Computed values

r²SCAN predicts that PbMn7O12 in Im-3 has a mass per unit volume of 6.38 g cm⁻³, a decomposition energy ΔE_d (compound minus competing phases) of 10 meV/atom, a crystal binding energy relative to isolated atoms of 4.96 eV/atom and a D(E_F) of 0.13 per eV per atom. r2SCAN+rVV10 predicts that TlSbO2 in C2/c has a mass per unit volume of 7.47 g cm⁻³ and a crystal binding energy relative to isolated atoms of 3.93 eV/atom. r²SCAN gives Y₂AlSi₂ in Immm a bulk modulus K of 92 GPa. r²SCAN gives KNa2CuO2 in I4mm an E_f of -1.2 eV/atom. PET-MAD, harmonic (on a structure that the potential relaxed and DFT didn't) gives Pd₃BrCl₅ in Cm a frequency of the softest zone-centre optic mode with a machine-learning interatomic potential (negative when imaginary) of 18 cm-1, a highest Γ-point phonon frequency without LO-TO splitting (machine-learning potential) of 318 cm-1, a MLIP-predicted frequency of the softest cell-doubling mode (negative for an unstable mode) of -1 cm-1 and a MLIP maximum phonon frequency of 328 cm-1. r²SCAN gives Li₂Ni₃F₁₂ in P312 (element: Li) an energy above hull after full Li removal of 39 meV/atom. r2SCAN+rVV10 predicts that Zn₃MnSe₄ in P4̄3m has a magnetic moment of 0.0 Bohr magnetons per atom. r2SCAN+U gives AcCoO₃ in Imma a mass per unit volume of 9.19 g cm⁻³, a decomposition energy ΔE_d (compound minus competing phases) of -64 meV/atom and a D(E_F) of 0.11 per eV per atom. r²SCAN gives Na₂Se (sodium selenide) in P6̄2m an average volume per atom of 24 Å³/atom. As measured, Na2Se (Fm-3m) has a volume of 26.31 Å³/atom (diffraction). r²SCAN gives Pd₄SbTe₇ in P3m1 a magnetic moment of 0.0 Bohr magnetons per atom. GGA-PBE gives Na₃Te in Pm3̄m an E_f of -0.5 eV/atom. r2SCAN+rVV10 gives Sr₃BeO₄ in P4̄3m a magnetic moment of 0.0 Bohr magnetons per atom.